Zr6FeSb2 (P-62m): theory against experiment

Lattice constant a. In the lab it is 7.752 Å (polycrystal, powder XRD) and 7.756 Å (polycrystal, powder X-ray diffraction). Calculations give 7.816 Å with r²SCAN.

Lattice constant c. Experiment gives 3.663 Å (polycrystal, powder XRD) and 3.658 Å (polycrystal, powder X-ray diffraction). Calculations give 3.614 Å with r²SCAN.